Computed values

gas-phase ligand exchange Ir(C2H4)2Cp + AlCl3 → Ir(C2H4)2Cl + AlCpCl2; ωB97X-D3(BJ); entropy of the singlet transition state for step 1 of 2 relative to the separated reactants at 298 K and 1 bar -196.7 J/(mol K); change in zero-point energy from the free reactants to the transition state of step 1 of 2 on the singlet surface 2.7 kJ mol⁻¹
otherwise H-terminated Si(001)-2×1, band of the Si-H stretch of SiH2 bonded to C and Cl (2 modes per cell) at the reacting site after the step SiH2Cl2(g) → SiH2Cl* + Cl* (at the two atoms of one dimer (bare Si and bare C)), 2.4 nm² cell; GGA-PBEsol (remark: not checked against measurements; the product may have lower forms); IR intensity per cell from the dynamic dipole normal to the surface 5.0 km/mol
AuCu3-type LuPt3, r2SCAN structure; PBEsol + Boltzmann transport with a constant mean free path (remark: the same calculation in r2SCAN missed its lab check); 295 K ordinary Hall coeff. (low field, − for electrons, + for holes) 3.27 ×10⁻¹⁰ m³/C
Si-terminated NiSi2(111) surface with one Si atom at 1.4 Å depth replaced by Zn; r2SCAN+rVV10 on rescaled rev-vdW-DF2 geometries (remark: the same calculation in rev-vdW-DF2 missed its lab check on pure metals); reaction energy ΔE for host + Zn(s) → Zn-substituted host + Si(s) 0.13 eV; ΔE_seg (this site minus the equivalent site at 4.6 Å depth) 0.54 eV
HCl adsorbed on fluorinated α-Al2O3(1-102), with 8.2 terminal F and 8.2 bridging F per nm², coverage 0.82 per nm², intact; RPBE-D3//r2SCAN+rVV10 (remark: not checked against measurements; the surface is metastable, as it has a lower form); adsorption energy E_ads (negative = exothermic) -0.18 eV
the gas-phase oxidative addition Ir(acac)(cod) + HI → IrH(acac)(cod)I, acac: acetylacetonate, cod: 1,5-cyclooctadiene; transition-state theory with Eckart tunneling on ωB97M-V//ωB97X-D3(BJ) (remark: this method missed its lab check on rates; overstated, as the saddle lies below the reactants; may be far slower at low pressure); log₁₀ of the rate coefficient in cm³ molecule⁻¹ s⁻¹ at 100 °C in the high-pressure limit -13.4; log₁₀ of the rate coefficient in cm³ molecule⁻¹ s⁻¹ at 200 °C in the high-pressure limit -13.6; log₁₀ of the rate coefficient in cm³ molecule⁻¹ s⁻¹ at 300 °C in the high-pressure limit -13.7; log₁₀ of the rate coefficient in cm³ molecule⁻¹ s⁻¹ at 400 °C in the high-pressure limit -13.8
SiC (P63mc, #186), substitutional Al on the C site at the (5,3) triple Shockley stacking fault on the (0001) plane, 4H polytype, Zhdanov numbers counted towards the Si face, charge -1, relative to its cubic site in the bulk on the polar fault's lower-energy side; PBEsol on rescaled r2SCAN geometries (VASP) (remark: not checked against measurements; uncertain by about 0.01 eV from the potential step across the fault); site energy ΔE in a cubic stacking environment, 0.9 Å from the centre of the planar defect towards the cation-terminated face 0.001 eV; relative defect energy ΔE at a cubic (k) site 1.6 Å from the fault mid-plane towards the anion-polar face 0.105 eV
interstitial O in amorphous Ga-Zn oxide (Ga:Zn = 5:1), at a site where it rests at charge 0 as a peroxide ion, with O bonded to Ga at 1.87 Å, and O bonded to Ga at 1.87 Å, Ga at 2.11 Å, Fermi level at the conduction band minimum, against ½O2; HSE (remark: a learned potential made the glass; not checked against measurements, and a related check on crystals missed; one site in one model); formation energy of the defect in the 0 charge state 1.37 eV
gas-phase dissociative ionization e⁻ + AlMe3(py) → AlMe3 + pyridine⁺ + 2 e⁻, py: pyridine; ωB97M-V//ωB97X-D3(BJ) (remark: not checked against measurements); reaction threshold energy from thermochemistry at 0 K 10.20 eV
CuCl2 (001) surface, reaction Cu* + 2 Cl* + H2(g) → Cu vacancy + CuHCl(g) + HCl(g) at a top Cu atom (originally bonded to 4 Cl), 1.67 nm² cell; HSE06-D3(BJ)//r2SCAN+rVV10 (remark: r2SCAN+rVV10 missed its lab check on which materials etch; a lower magnetic state may exist; its electronic state is in doubt); total reaction energy per atom removed 4.82 eV
tetragonal SnO2 (P42/mnm) with 4.17% of the Sn atoms replaced by P (1.1×10²¹ cm⁻³), periodic array of neutral dopants, at the undoped r2SCAN lattice, no spin-orbit coupling; HSE06 on r2SCAN geometries (remark: not checked against measurements); EF relative to the CB edge (undoped host, equal number of excess electrons, jellium countercharge) 1.356 eV
amorphous InGaZnO4 (cooled at 3 K/ps), O atom (bonded to 1 In, 1 Ga and 1 Zn; 3.79 Å from the defect) at an O vacancy holding two H (charge +2; as one H on metal and a hydroxyl; the missing O was bonded to 1 In, 1 Ga and 1 Zn; nearest metals In at 2.0 Å, Ga at 2.0 Å, Zn at 2.5 Å, Zn at 2.9 Å and Ga at 2.9 Å); LAK on r2SCAN geometries (remark: such values missed their lab check; a learned potential made the glass); ¹⁷O QCC (C_Q) 3.17 MHz
single Hf atom on suspended single-layer 1T-SnS2 with one V_S in the top face; HSE06+rVV10 on r2SCAN+rVV10 geometries (remark: not checked against measurements; may not be converged; the highest hop lies on one face, not in the crossing; a lower state that displaces an atom of the sheet isn't counted); energy barrier for passing through the monolayer from its lowest-energy site 3.43 eV
Y-for-Hf substitution at the (010)-plane 180° ferroelectric domain wall in o-phase (Pca2_1) Hf0.5Zr0.5O2, with the tetragonal pattern kept and the polar layers in register, cations ordered in planes that alternate along c, at +1% biaxial strain across the polar axis, charge -1, defect at (0, 0, 0) of the non-polar parent's cell, one defect per 53 Å² of wall; PBEsol on r2SCAN+rVV10 geometries (remark: not checked against measurements; uncorrected for its images' field, which can attract the wall); defect–domain-wall binding energy (positive = attractive) 0.008 eV; abs(ΔE) between the two domains 0.000 eV
monoclinic HfO2 (P21/c, #14), N–N defect pair (N_{i}–N_{i}), charge +1, spin 1/2, about C1 symmetry, nucleus: Hf with 7 O at 2.08 to 2.30 Å and 1 N at 2.39 Å, 3.27 Å from the atom with the most spin; r2SCAN on HSE06 geometries (remark: this charge is never the stable one); Voronoi atomic spin population ρ 0.018 electrons
amorphous indium gallium oxide with an atomic In:Ga ratio of 1:1, O atom (neighbours Ga at 1.81 Å (which has 4 O), In at 2.12 Å (5 O), In at 2.12 Å (6 O)), defect-free, quenched sample 2, rearranged to a lower form, 1 eV broadening, energy scale calibrated to ZnO's measured peak; r2SCAN with half a core hole (remark: not checked against measurements; a learned potential made the glass); cross section at the 1st of 4 maxima in the O K-edge NEXAFS spectrum 0.90 Mb; cross section at the 2nd of 4 maxima in the O K-edge NEXAFS 1.08 Mb; absolute height of the 3rd of 4 oxygen K-edge absorption peaks 0.49 Mb; absolute height of the 4th of 4 oxygen K-edge XAS peaks 0.51 Mb
non-crystalline In–Ga–Zn oxide with [In]:[Ga]:[Zn] = 1:2:1, In atom (bonded to 5 O; 3.94 Å from the defect) at an O vacancy (charge 0; the missing O was bonded to 1 In and 2 Ga; nearest metals In at 1.6 Å, Ga at 1.7 Å, Ga at 2.1 Å, Ga at 3.5 Å and Ga at 3.7 Å); HSE06 on r2SCAN geometries (remark: such values missed their lab check, which had only other elements; a learned potential made the glass; the sign means little, as η is near 1); ¹¹⁵In quadrupolar coupling constant C_Q 293 MHz
ordered Sc0.125Al0.875N (Cm, #8), Ti in an interstitial position, an ordered alloy; r2SCAN with HSE06 band edges (remark: a lower state may be missing; a charge may not be stable; a further charge may be stable); minimum stable charge state -3 e
tetragonal (P42/nmc) Hf0.5Zr0.5O2 with Ga on 12.5% of the cation sites and compensating vacancies on 3.12% of the O sites, clamped to the polar phase's (111) plane at +2% biaxial strain, in its own lowest orientation, one quasi-random Hf14Zr14Ga4O62 cell; r2SCAN+rVV10 (remark: not checked against measurements; the tetragonal cell is distorted, and is tetragonal only on average); calculated band-gap energy (counting any defect levels) 4.4 eV
gaseous NbO2, name: niobium dioxide; r2SCAN-D4//ωB97X-D3(BJ); AIE 7.89 eV
CH2NC(CH3)NC* dissociation to CHNC(CH3)NC* + H* at the (111) surface of nickel; harmonic transition-state theory on optB88-vdW//rev-vdW-DF2 (remark: the same calculation in rev-vdW-DF2 missed its lab check on barriers); 200 °C forward rate constant, log10(k/s⁻¹) 7.7; 300 °C forward rate constant, log10(k/s⁻¹) 8.7; 400 °C forward rate constant, log10(k/s⁻¹) 9.4; log₁₀(k_−1/s⁻¹), reverse step, per site with θ = 1 for each reacting adsorbate, T = 300 °C 7.4
ZrSi (Cmcm, #63), jump of one matrix zirconium atom into an adjacent vacant zirconium site, 3.44 Å jump with fractional vector 0, 0.29, -0.5; LAK + a wind-force scattering model (remark: the same calculation in r2SCAN missed its lab check; the calculated sign isn't robust; its sign is often wrong in transition metals); electromigration wind-force coefficient K, Z*_wind × ρ, with j parallel to the jump vector (negative = force in the direction of electron flow) 4 uOhm cm
uncovered (111) face of rhodium, S atom (bonded to C, and to Rh of the surface) of intact adsorbed COS, coverage 1.01 per nm²; r2SCAN+rVV10 (remark: at best metastable, as a reacted form is lower); bond distance R(S–C) 1.59 angstrom; distance from adsorbate S to the bonded surface Rh atom 2.31 angstrom; vertical distance above the highest heavy atom of the adsorbate-free surface 2.4 angstrom
Cu2O(100) surface bearing 5.6 bridging OH groups per nm², representing the native oxide of copper, reaction Ru(EtCp)2 → C14H17Ru* + H* (by C-H scission; Ru(EtCp)2 = bis(ethylcyclopentadienyl)ruthenium) at a full inhibitor layer of acetic acid (bound by AcOH + OH* → C2H3O2* + H2O; 5.6 per nm²), 1.43 nm² cell, gas at 10 Pa; transition-state theory on HSE06-D3(BJ)//r2SCAN+rVV10 (remark: not checked against measurements; a higher saddle may lie on the way; its electronic state is in doubt; other bonds change too; the product can fall back, so it assumes a further step that takes 1 s; with estimated vibrations); log10 of the net rate per site in s⁻¹ at 150 °C, ignoring competing reactions -44.3; log10 of the net rate per site in s⁻¹ at 250 °C, ignoring competing reactions -38.5; log10 of the net rate per site in s⁻¹ at 350 °C, ignoring competing reactions -34.5
Mo (Im-3m), under a constant hydrostatic pressure of 8 GPa; GGA-PBEsol; unit-cell parameter a 3.102 angstrom [measured: Mo (Im-3m) at ambient pressure: a = 3.146 Å (X-ray powder camera)]
Pt substituting for one Si atom at a depth of 2.5 Å in Si-terminated tetragonal MoSi2(112); r2SCAN+rVV10 on rescaled rev-vdW-DF2 geometries (remark: the same calculation in rev-vdW-DF2 missed its lab check on pure metals); reaction energy ΔE for host + Pt(s) → Pt-substituted host + Si(s) 1.77 eV; ΔE_seg (this site minus the equivalent site at 4.4 Å depth) -0.60 eV
two-atom system of uncharged Rh and Ir in free space, lowest electronic state found, classical scattering by the repulsive part of the potential, by centre-of-mass energy; scalar-relativistic r2SCAN (remark: not checked against measurements); σMT(E = 100 eV) 4.90 Å²; σMT(E = 300 eV) 3.34 Å²; σMT(E = 1000 eV) 2.01 Å²; σMT(E = 3000 eV) 1.14 Å²
amorphous indium zinc oxide with an atomic In:Zn ratio of 1:3, O atom (bonded to 4 Zn at 1.91 to 2.18 Å), defect-free, quenched sample 3; LAK on r2SCAN geometries (remark: such values missed their lab check; a learned potential made the glass); ¹⁷O QCC (C_Q) 2.52 MHz
clean (0001) facet of Ru, reaction AlCl3 → AlCl2* + Cl* at a full inhibitor layer of aniline (bound by aniline → C6H6N* + ½ H2; 1.9 per nm²), 1.57 nm² cell; r2SCAN+rVV10 (remark: an unconfirmed saddle); QTAIM charge of the reacting Al atom at the transition state 2.10 e; QTAIM charge of the reacting Cl atom at the transition state -0.62 e
gaseous MoCl3I, name: trichloroiodomolybdenum; binary-encounter-Bethe (BEB) theory on Hartree-Fock orbitals with an ωB97M-V threshold (remark: not checked against measurements; its ionization threshold is unsure; Hartree-Fock's electronic state may differ from DFT's); 70 eV total electron ionisation (EI) cross-section 17.7 Å²; 100 eV total electron ionisation (EI) cross-section 16.9 Å²; 200 eV total electron ionisation (EI) cross-section 13.0 Å²; 500 eV total electron ionisation (EI) cross-section 7.48 Å²; 1000 eV total electron ionisation (EI) cross-section 4.49 Å²
α-quartz SiO2(0001) with 9.7 geminal OH groups per nm², etch step (*O)2Si(OH)2 + HF(g) → (*O)SiF(OH)2 + *OH (HF breaking the Si-O back bond), 1.44 nm² cell; r2SCAN+rVV10; Bader atomic charge of the reacting oxygen atom in the transition-state structure -1.57 e; Bader atomic charge of the reacting silicon atom in the transition-state structure 3.34 e; Bader atomic charge of the reacting fluorine atom in the transition-state structure -0.81 e; Bader atomic charge of the reacting hydrogen atom in the transition-state structure 0.67 e
GaN, Co substituting for Ga, charge -1, spin 3/2, about C3v symmetry, nucleus: Ga with 4 N at 1.92 to 1.96 Å, 3.16 Å from the atom with the most spin, mean of 3 alike; r2SCAN on HSE06 geometries; ⁶⁹Ga quadrupolar coupling constant CQ -10.3 MHz; Voronoi atomic spin population ρ 0.004 electrons